{"compound": "BiCu3Ba2O6", "space_group": "P4/mmm", "system": "neutral bismuth vacancy defect, 48-site supercell", "method": "TM", "density of states within about 0.4 eV of the Fermi level [states/eV per atom]": 0.616}
{"compound": "Mg2BaGe2", "space_group": "I4/mmm", "system": "(100) surface plane, 9.2 Å slab", "method": "LDA", "remark": "doubtful", "density of states within about 0.2 eV of the Fermi level [states/eV per atom]": 0.215}
{"compound": "NiPtCo2Fe2", "space_group": "P-3m1", "method": "EAM (force field)", "remark": "without LO-TO splitting", "highest zone-center phonon frequency [cm⁻¹]": 296}
{"compound": "Pt3Ir4Fe2", "space_group": "C2/m", "method": "PBEsol", "remark": "not the ground state", "net magnetic moment [μB per atom]": 0.63}
{"compound": "Cu3YO4", "space_group": "Pm-3n", "system": "neutral copper vacancy defect, 32-atom supercell, referenced to the pure elements", "method": "HSE06", "remark": "doubtful: it includes the strain energy of another functional's geometry", "formation energy [eV]": 0.20}
{"compound": "GaIn7P4As4", "space_group": "Pmm2", "method": "CAM-B3LYP", "calculated widest gap near the Fermi level [eV]": 3.428, "calculated gap between filled and empty levels [eV]": 3.428}
{"compound": "Al2AuTi3", "space_group": "Cmmm", "method": "r2SCAN", "calculated band gap [eV]": 0.00}
{"compound": "Ga12Te5SeS4", "space_group": "P2/m", "method": "PBEsol", "density of states within about 0.4 eV of the Fermi level [states/eV per atom]": 0.344, "energy of mixing from Ga6Se3S2 and Ga6Te3S2 in the R-3m structure [meV/atom]": 6.157}
{"compound": "InTlBr3", "space_group": "R3", "system": "lead at the indium position (site 2 of 2), 1-in-6 replacement", "method": "DD-r2SCANH", "remark": "doubtful", "net spin moment of the cell [μB]": 0.500, "largest spin moment on one atom [μB]": 0.179}
{"compound": "CdSnSCl2", "space_group": "Cmcm", "system": "Se substituting for Cl, 1 in 12", "method": "r2SCAN+rVV10", "net spin moment of the cell [μB]": 1, "largest spin moment on one atom [μB]": 0.245}
{"compound": "Al4PtSi", "space_group": "R-3m", "method": "r2SCAN", "lattice constant a [Å]": 4.226, "lattice constant c [Å]": 20.37}
{"compound": "IrCr5", "space_group": "P4/mmm", "system": "(110) surface plane, 8.0 Å slab", "method": "PBEsol", "remark": "doubtful", "net magnetic moment [μB per atom]": 0.26}
{"compound": "SnTi2", "space_group": "P63/mmc", "method": "vdW-DF2", "density of states within about 0.4 eV of the Fermi level [states/eV per atom]": 0.957}
{"compound": "TiAg2Cs2S4", "space_group": "P42/mcm", "system": "niobium at the titanium position, 1-in-4 replacement", "method": "SCAN+rVV10", "net spin moment of the cell [μB]": 1.001, "largest spin moment on one atom [μB]": 0.646}
{"compound": "Ti5Hf4Ni9", "space_group": "P31m", "method": "PBEsol", "net magnetic moment [μB per atom]": 0.05}
{"compound": "Pb2MnZr6", "space_group": "P-62m", "method": "PBEsol+DMFT", "largest lasting moment of a d shell in the paramagnet [μB]": 0.414, "largest instantaneous moment of a d shell [μB]": 2.053, "mass enhancement of the quasiparticles": 1.085}
{"compound": "AgAu2RhMg4", "space_group": "R-3m", "method": "optPBE-vdW", "remark": "doubtful: it includes the strain energy of another functional's geometry", "formation energy [eV per atom]": -0.52}
{"compound": "NiAs-type TiSe", "space_group": "P63/mmc", "system": "rhenium at the titanium position, 1-in-18 replacement", "method": "rev-vdW-DF2", "density of states within about 0.4 eV of the Fermi level [states/eV per atom]": 0.749}
{"compound": "Fe2Te3Se", "space_group": "Pm", "system": "neutral selenium-on-tellurium antisite (site 2 of 3), 24-atom supercell, referenced to the pure elements", "method": "LDA", "remark": "doubtful: it includes the strain energy of another functional's geometry", "formation energy [eV]": -0.05}
{"compound": "Ca2PtAu", "space_group": "Amm2", "system": "Na substituting for Ca (next to 4 Au and 3 Pt), 1 in 12", "method": "HSE12", "density of states within about 0.4 eV of the Fermi level [states/eV per atom]": 0.283}
{"compound": "Sr2SbAsO6", "space_group": "C2/m", "method": "HSE06", "mean distance from Sb to its 6 nearest neighbours [Å]": 1.995, "mean distance from As to its 6 nearest neighbours [Å]": 2.110}
{"compound": "UB12", "space_group": "Fm-3m", "system": "(001) surface plane, 7.4 Å slab", "method": "PBEsol", "work function [eV]": 5.22, "measured": "UB12 (Fm-3m): work function = 2.96 eV (298 K)"}
{"compound": "CuGa4AlTe8", "space_group": "P-42m", "system": "neutral Te interstitial, 28-atom cell, from the pure elements", "method": "HSE06", "remark": "doubtful: it includes the strain energy of another functional's geometry", "formation energy [eV]": 2.43}
{"compound": "InAuPd4", "space_group": "C2/m", "method": "r2SCAN+SOC", "remark": "doubtful: it includes the strain energy of another functional's geometry", "formation energy [eV per atom]": -0.36}
{"compound": "Cs2SiF6", "space_group": "Fm-3m", "method": "r2SCAN", "lattice constant a [Å]": 8.885, "measured": "a = 8.864 Å (single crystal, 200 K, single-crystal X-ray diffraction)"}
{"compound": "Bi3SbS6", "system": "(110) film, about 8 Å thick (on the ordered crystal's own axes), with Se for the outermost S", "method": "PBEsol", "electron affinity [eV]": 4.47}
{"compound": "monoclinic EuI2", "system": "sulfur at the iodine position (4-fold site), 1-in-16 replacement", "method": "HISS", "calculated widest gap near the Fermi level [eV]": 3.494, "calculated gap between filled and empty levels [eV]": 0.325, "net spin moment of the cell [μB]": 55, "largest spin moment on one atom [μB]": 6.974}
{"compound": "Al4Cu3", "space_group": "R-3m", "system": "(11-20) surface plane, 5.6 Å slab", "method": "optB88-vdW", "density of states within about 0.2 eV of the Fermi level [states/eV per atom]": 0.376}
{"compound": "Ni2Si", "system": "(100)-oriented film, ca. 8 Å thick, outermost nickel exchanged for cobalt", "method": "PBEsol+SOC", "net magnetic moment [μB per atom]": 0.10}
{"compound": "Nb2WTiC4", "space_group": "R3m", "system": "(11-20) surface, 7.7 Å film", "method": "PBEsol", "surface energy [J/m²]": 3.37}
{"compound": "TiZr2Ge2", "space_group": "P4/mbm", "system": "neutral zirconium vacancy defect, 30-site supercell", "method": "r2SCAN", "mean outward shift of the defect site's first shell of neighbours [Å]": -0.058, "largest shift of a host atom [Å]": 0.135}
{"compound": "NiCo2Fe2", "space_group": "I4mm", "system": "(110) surface plane, 3.5 Å slab", "method": "PBEsol+DMFT", "calculated band gap [eV]": 0.00}